DFT results

[DFT-PBE] tetragonal SrTiO₃ [I4/mcm, #140]: volume = 12.2 Å³/atom [experiment: volume = 11.84 Å³/atom (diffraction)]
[DFT-r2SCAN] InAlGa₂PAs₃ [Pm, #6]: volume = 23.4 Å³/atom
[PET-OMat-S (machine-learned potential)] InAlP₂ [P3m1, #156]: volume = 23.5 Å³/atom
[MACE-MPA-0 (machine-learned potential)] ScGaInAlO₆ [Cm, #8]: volume = 12.2 Å³/atom
[DFT-PBEsol] La4CuNiO8 [Cmmm]: volume = 14.0 Å³/atom
[DFT-r2SCAN] MgZnTe2 [P3m1]: volume = 31.2 Å³/atom
[SevenNet-0 (machine-learned potential)] VCo₂Ni [R3̄m, #166]: volume = 10.9 Å³/atom
[rev-vdW-DF2] Bi2S3 [R-3m]: volume = 26.1 Å³/atom [experiment: Bi2S3 (Pnma): volume = 25.11 Å³/atom (diffraction)]
[MACE-MPA-0+D3(BJ) (machine-learned potential)] Ba₂SnPbO₆ [P4/mmm, #123]: volume = 15.3 Å³/atom
[DFT-PBE] ZrTiGe₂Si₂ [F222, #22]: volume = 16.4 Å³/atom
[DFT-PBE] CoCu2 [I4/mmm]: volume = 11.6 Å³/atom
[DFT-r2SCAN] CoSnO3 [R-3]: volume = 11.3 Å³/atom
[SevenNet-l3i5 (machine-learned potential)] MnP-type PdGe [Pnma]: volume = 16.7 Å³/atom [experiment: volume = 15.75 Å³/atom (diffraction)]
[GFN1-xTB (tight binding)] AlGaP2 [Cm]: volume = 21.9 Å³/atom
[DFT (LDA)] InSbSe₃ [R3m, #160]: volume = 24.9 Å³/atom
[PET-OMAD-S (machine-learned potential)] hcp Mn: volume = 10.3 Å³/atom [experiment: Mn (I-43m): volume = 12.21 Å³/atom (298 K, diffraction)]
[DFT-PBE] TaW2 [Fmmm]: volume = 16.7 Å³/atom
[SCAN] antifluorite K₂Te: volume = 45.4 Å³/atom [experiment: volume = 46.50 Å³/atom (diffraction)]
[DFT-PBEsol] Zr₂N₂O [Pnma, #62]: volume = 11.1 Å³/atom
[DFT-r2SCAN] Al₃PAs₂ [Cm, #8]: volume = 22.0 Å³/atom
[DFT (LDA)] PbBr₂ [Cmce, #64]: volume = 33.1 Å³/atom [experiment: PbBr2 (Pnma): volume = 30.32 Å³/atom (diffraction)]
[DFT (LDA)] Mg₂CdZn₃Se₆ [P31m, #157]: volume = 23.7 Å³/atom
[PET-OMat-S (machine-learned potential)] zincblende SiGe [F4̄3m, #216]: volume = 22.0 Å³/atom
[DFT (LDA)] AlIn₃ [Pm3̄m, #221]: volume = 22.7 Å³/atom